1. RhNiCu2Al4 (Imm2, #44): DFT-r2SCAN cell parameter a 5.869 Å, unit-cell parameter b 5.883 Å, c 11.78 Å, theoretical density 6.477 g/cc, mean nearest-neighbor separation 2.530 Å
2. CoNi2Pd (P4/mmm), -2% biaxial strain in the (001) plane: DFT-PBEsol cell parameter a 2.512 Å, c 7.193 Å, theoretical density 10.35 g/cc, mean nearest-neighbor separation 2.452 Å, shortest Co nearest-neighbour distance 2.432 Å, longest Co bond length in the first coordination shell 2.512 Å
3. MoO3 (Cmcm), -0.8% biaxial strain in the (100) plane: r²SCAN+rVV10 cell parameter a 3.754 Å, unit-cell parameter b 13.85 Å, c 3.703 Å, theoretical density 4.967 g/cc, mean nearest-neighbor separation 1.791 Å, shortest O nearest-neighbour distance 1.669 Å [measured: unstrained MoO3 (molybdite, orthorhombic, Pnma): density = 4.692 g/cm³ (294 K)]
4. KAcCl4 (P4/mmm): DFT-HSE06 cell parameter a 4.992 Å, c 7.458 Å, theoretical density 3.644 g/cc, mean nearest-neighbor separation 3.050 Å
5. Ba4AsSe3 (Pm-3m, #221): DFT-r2SCAN cell parameter a 6.653 Å, theoretical density 4.856 g/cc, mean nearest-neighbor separation 3.327 Å
6. MgCdAgInS4 (Cm, #8): DFT-r2SCAN cell parameter a 15.01 Å, unit-cell parameter b 4.097 Å, c 7.109 Å, theoretical density 4.172 g/cc, mean nearest-neighbor separation 2.458 Å, β (conventional cell) 117.4 deg
7. Ba2SrIn3Sn3H3 (R3, #146): DFT-HSE06 cell parameter a 8.199 Å, c 16.14 Å, theoretical density 5.650 g/cc, mean nearest-neighbor separation 2.362 Å
8. Ag13In3 (Amm2, #38): DFT-r2SCAN cell parameter a 8.404 Å, unit-cell parameter b 8.280 Å, c 8.338 Å, theoretical density 9.998 g/cc, mean nearest-neighbor separation 2.894 Å, shortest In nearest-neighbour distance 2.879 Å
9. Fe4Co2PdNi (P4mm, #99), at 2 GPa: DFT-PBEsol cell parameter a 2.662 Å, c 12.89 Å, theoretical density 9.207 g/cc, mean nearest-neighbor separation 2.447 Å, shortest Fe nearest-neighbour distance 2.379 Å, longest Fe bond length in the first coordination shell 3.008 Å
10. Os2PO5 (I4_1/amd, #141), -2% uniaxial strain along [001]: DFT-r2SCAN cell parameter a 5.455 Å, c 12.51 Å, theoretical density 8.764 g/cc, mean nearest-neighbor separation 1.735 Å, shortest P nearest-neighbour distance 1.531 Å, longest P bond length in the first coordination shell 1.531 Å
11. Co2Au2InSb (P-6m2, #187): DFT-PBEsol cell parameter a 4.432 Å, c 5.614 Å, theoretical density 13.01 g/cc, mean nearest-neighbor separation 2.626 Å
12. PbCdF4 (P4/mmm), at 20 GPa: DFT-HSE06 cell parameter a 3.757 Å, c 5.549 Å, theoretical density 8.389 g/cc, mean nearest-neighbor separation 2.290 Å, shortest F nearest-neighbour distance 2.267 Å, longest F bond length in the first coordination shell 2.656 Å
13. Ti2Ta2Nb2C3 (C2/m, #12), -0.75% biaxial strain in the (001) plane: DFT-r2SCAN cell parameter a 10.82 Å, unit-cell parameter b 3.107 Å, c 7.576 Å, theoretical density 9.234 g/cc, mean nearest-neighbor separation 2.146 Å, shortest Ta nearest-neighbour distance 2.170 Å
14. Sr2WO4 (I4/mmm): DFT-r2SCAN cell parameter a 3.916 Å, c 12.94 Å, theoretical density 7.080 g/cc, mean nearest-neighbor separation 2.136 Å, shortest W nearest-neighbour distance 1.958 Å, longest W bond length in the first coordination shell 2.112 Å
15. AgCN (R3m, #160), +1% biaxial strain in the (11-20) plane: HSE06+D3 cell parameter a 6.356 Å, c 5.290 Å, theoretical density 3.633 g/cc, mean nearest-neighbor separation 1.456 Å, shortest C nearest-neighbour distance 1.161 Å, longest C bond length in the first coordination shell 1.161 Å [measured: unstrained AgCN (R3m): a = 5.99, c = 5.26 Å (295 K), density = 3950 kg/m³ (298 K)]
16. COS (R3m): HSE06+D3 cell parameter a 6.354 Å, c 5.883 Å, theoretical density 1.454 g/cc, mean nearest-neighbor separation 1.290 Å [measured: a = 6.21, c = 5.87 Å (F0_2, below 135 K)]